Simulation summary

Calculations on a sheet of SrPb$_2$O$_2$Cl$_2$ (space group C2/m, #12) (1 layer thick) with HISS yield a calculated energy gap of 4.51 eV.
Calculations on the (010) surface plane of Sr$_2$GeO$_4$ (space group P2$_1$/m, #11) (film 14.6 angstroms in thickness) with HSE06 hybrid DFT yield a calculated energy gap of 4.89 eV.
With r2SCAN meta-GGA, we obtain for the (010) surface plane of TaRhP (space group Pnma, #62) (film 3.7 angstroms in thickness) a calculated energy gap of 0.00 eV. Experimentally, bulk TaRhP (C37 (Co2Si type), Pnma) has a band gap of 0 eV (a metal, no gap).
Calculations on Ti$_2$Ta$_2$NbRu$_5$ (space group P4/mmm, #123) with HSE06 hybrid DFT yield a calculated energy gap of 0.00 eV.
Calculations on Sr$_2$Ag$_6$In (space group P$\bar{3}$m1, #164) with HSE06 hybrid DFT yield a calculated energy gap of 0.00 eV.
With HSE06 hybrid DFT, we obtain for ZnGa$_2$Po$_4$ (space group I$\bar{4}$2m, #121) a calculated energy gap of 0.27 eV.
Calculations on the (010) surface plane of Hf$_2$CrN$_3$ (space group Immm, #71) (film 8.9 angstroms in thickness) with HSE12s yield a calculated energy gap of 0.00 eV.
Calculations on the (11$\bar{2}$0) surface plane of ordered GaP$_{0.4}$Sb$_{0.6}$ (space group R3m, #160) (film 8.3 angstroms in thickness) with r2SCAN meta-GGA yield a calculated energy gap of 1.03 eV. When GaP0.4Sb0.6 (alloy, zinc blende, F-43m) is measured, the band gap is 1.04 eV (film, 300 K, spectroscopic ellipsometry).
With M06-2X, we obtain for ordered Al$_2$Se$_2$Te$_{0.5}$S$_{0.5}$ (space group Pmm2, #25) a calculated energy gap of 5.46 eV.
Calculations on the (100) surface of Ni6SnTe2 (space group I4mm) (3.7 Å film) with optB88-vdW yield a calculated energy gap of 0.00 eV.
Calculations on the (10$\bar{1}$0) surface plane of YCuIn (space group P$\bar{6}$2m, #189) (film 12.9 angstroms in thickness) with HISS yield a calculated energy gap of 0.00 eV.
With HSE06 hybrid DFT, we obtain for the (100) surface plane of ScAlTa$_2$O$_8$ (space group Cmmm, #65) (film 9.7 angstroms in thickness) a calculated energy gap of 1.56 eV.
With MN12-SX, we obtain for ordered Fr$_2$Sb$_{0.5}$As$_{2.5}$ (space group Cm, #8) a calculated energy gap of 0.65 eV.
Calculations on Sc$_5$ZrSb$_6$ (space group C2/m, #12) with HSE06 hybrid DFT yield a calculated energy gap of 0.00 eV.
With SCAN+rVV10, we obtain for ordered Na$_{0.75}$Li$_{0.25}$TiIrSn (space group P$\bar{4}$3m, #215) a calculated energy gap of 1.16 eV.
Calculations on Ca4LaY3Ir4Zn4 (space group C2) with HSE06 hybrid DFT yield a calculated energy gap of 0.00 eV.
With HSE06 hybrid DFT, we obtain for the (110) surface of Ti3Se4 (space group C2/m) (16.6 Å film) a calculated energy gap of 0.00 eV. As measured, bulk Ti3Se4 (C2/m) has a band gap of 0 eV (metallic, no gap).
Calculations on the (010) surface plane of PdAuAg$_4$ (space group C2/m, #12) (film 8.1 angstroms in thickness) with HSE06 hybrid DFT yield a calculated energy gap of 0.00 eV.
Calculations on a (11-20) film of Mn$_2$FeCo (t ≈ 7 Å, outermost Mn atoms replaced with Ni) with DFT (PBEsol) (remark: doubtful) yield a calculated energy gap of 0.00 eV.
With HSE06 hybrid DFT, we obtain for Ni$_2$RhAl$_4$ (space group I4/mmm, #139) a calculated energy gap of 0.00 eV.
With HSE06@PBE, we obtain for ordered GeS$_{0.5}$Se$_{0.5}$ (space group Pmc2$_1$, #26) a calculated energy gap of 1.35 eV. As measured, GeS0.5Se0.5 (alloy, Pnma) has a band gap of 1.38 eV (polarised absorption and photoreflectance).
Calculations on CaMg5Pt6 (space group Cmmm) with HSE03 yield a calculated energy gap of 0.00 eV.
Calculations on the (10-11) surface of CaO (space group P63/mmc) (8.3 Å film) with HSE06 hybrid DFT yield a calculated energy gap of 3.50 eV. Experiment gives bulk CaO (rock-salt, Fm-3m) a band gap of 7.09 eV.
With HSE06 hybrid DFT, we obtain for the (10$\bar{1}$0) surface plane of MgYAl (space group P6$_3$/mmc, #194) (film 17.4 angstroms in thickness) a calculated energy gap of 0.00 eV.
With HISS, we obtain for a (100) film of Ti$_5$Sn (film thickness ~8 Å) a calculated energy gap of 0.00 eV.
With HSE06 hybrid DFT, we obtain for the (001) surface plane of YGeBi (space group Cmcm, #63) (film 8.3 angstroms in thickness) a calculated energy gap of 0.00 eV.
Calculations on TiPdIn (space group P-62m) with PBEsol+DMFT yield a calculated energy gap of 0.00 eV.
Calculations on Ca4In2O (space group I41/amd) with r²SCAN+D3(BJ) yield a calculated energy gap of 0.00 eV.
With HSE06 hybrid DFT, we obtain for GdRhSi (space group Pnma, #62) a calculated energy gap of 0.00 eV.
Calculations on the (010) surface plane of ordered PbSnSe$_{0.5}$Te$_{1.5}$ (space group C2/m, #12) (film 11.1 angstroms in thickness) with HSE06 hybrid DFT yield a calculated energy gap of 0.35 eV.
With HSE06 hybrid DFT, we obtain for Sr2ZnSbP (space group Ima2) a calculated energy gap of 0.95 eV.
Calculations on the (001) surface plane of BaCa$_2$Sn (space group Cmcm, #63) (film 9.0 angstroms in thickness) with HSE06 hybrid DFT yield a calculated energy gap of 0.00 eV.